First-principles data

When tetragonal CsBr2F (P4/mmm, tetragonal) is calculated with DFT (LDA), the lowest optical-branch frequency at the BZ center (negative for an imaginary mode) is 50.13 cm⁻¹, the ⟨ε∞⟩ is 3.833 and the directionally averaged long-wavelength refractive index is 1.958.

We ran LDA (VWN) on rhombohedral SnCo4Mn2Sb (R-3m, rhombohedral) (remark: doubtful) and found that its density of states N(E) averaged over approximately EF ± 0.2 eV is 0.494 states/eV per atom and its spin polarization P close to the Fermi level is 0.66 %.

When cubic perovskite RuSrO3 is calculated with LAK, the density of states N(E) averaged over approximately EF ± 0.2 eV is 0.246 states/eV per atom, the spin polarization P close to the Fermi level is -55.66 % and the largest atomic spin magnetic moment is 1.712 μ_B. As measured, RuSrO3 (perovskite, Pnma) has an ordered moment of 1.4 μB (for Ru, neutron diffraction).

When Bi2NiAlO6 (P4/mmm) is calculated with DFT-PBE, the calculated energy gap is 0.00 eV.

When GeSiO4 (F-43m) is calculated with DFT-PBEsol, the E_form is -2.20 eV/atom.

When Se (P3121) is calculated with r2SCAN+D3(BJ)-ATM (remark: doubtful: it relaxed to a cell whose proportions differ from the given one's by over 8%), the V/N is 27.5 Å3/atom. Experiment gives it a volume of 26.10 Å³/atom (diffraction).

We ran DFT-PBE on Ag6AsPO8 (P23) (at 12 GPa) and found that its V/N is 13.2 Å3/atom.

When hexagonal AlNb3C2 (P6_3/mmc, hexagonal) is calculated with DFT-PBE, the E_form is -0.63 eV/atom.